Li2K2SeTe [P4mm, No. 99], +1.2% uniaxial strain along [110]
functional: HSE06
calculated Eg^dir: 3.229 eV
ΔE vs. the undeformed cell: 0.479 meV/atom
uniaxial stress σ (positive in tension): 0.466 GPa

HfGeSe4 [I41/a, No. 88]
functional: HSE06
mean density of states in a window of roughly ±0.4 eV centred on EF: 0.128 states/eV per atom

GaIn2P2Sb [Cm, No. 8]
functional: r2SCAN
remark: doubtful: the gap is so narrow that the bands may be inverted
average electron effective mass: 0.05 m₀

CuBO2 [I-42d]
functional: r2SCAN
frequency of the lowest Γ-point optical mode (negative values denote imaginary frequencies): 107.5 cm-1

L21 AlIr2Mn
functional: HSE06
magnetic moment per atom: 1.08 Bohr magnetons per atom

W3V2Zr2 [R-3m, No. 166]
functional: HSE06
calculated band gap: 0.00 eV

Al4NAs2Sb [I-42m, No. 121], at 0.5 GPa
functional: PBEsol
V/N: 19.9 Å³ per atom

K3AgCl4 [Cmmm]
functional: optB88-vdW
formation energy per atom: -2.02 eV atom⁻¹

TiVW [P4/nmm]
functional: PBEsol
a: 3.087 Å
lattice constant c: 9.402 Å
mass density: 10.48 g/cm^3
average nearest-neighbor distance: 2.640 Å

InZnScY [F-43m, No. 216]
functional: SevenNet-l3i5 (machine-learned potential)
longitudinal sound velocity vl (polycrystalline): 3.934 km/s
polycrystalline shear wave velocity: 1.800 km/s
Debye temperature from elastic constants: 212.1 K

rock-salt InP [Fm-3m], +1% biaxial strain in the (110) plane, other dimensions held
functional: vdW-DF-C09
remark: without LO-TO splitting
ω_max(Γ): 165 cm-1
expt.: unstrained InP (zinc blende (B3), F-43m): highest zone-centre phonon 306.9 cm⁻¹ (confocal micro-Raman)

Co3RuY2 [R-3m, No. 166]
functional: PBEsol
calculated band gap: 0.00 eV